Computed values

- FeSi₂ in Fm-3m, (111) biaxial strain, ε = -1%: r2SCAN volume per atom 13 Å³ per atom [expt.: unstrained FeSi2 (P4/mmm): volume 12.88 Å³/atom (diffraction)]
- TiNi₂Al₃ in P4/mmm: vdW-DF volume per atom 14 Å³ per atom
- MgTaIrZn in F-43m: r2SCAN-L volume per atom 16 Å³ per atom
- Ti₆NbMoC₄ in R3m: HSE06 volume per atom 13 Å³ per atom
- TaAsO₅ in P4/n: PBEsol volume per atom 12 Å³ per atom
- HfTeH₂ in R3m: LDA volume per atom 13 Å³ per atom
- Li₃NbS₃Te in R3m, (0001) biaxial strain, ε = -1%: PBEsol volume per atom 28 Å³ per atom
- Sr2TeBr2 in R-3m, +0.75% uniaxial strain along [0001]: r2SCAN+D3(BJ) volume per atom 37 Å³ per atom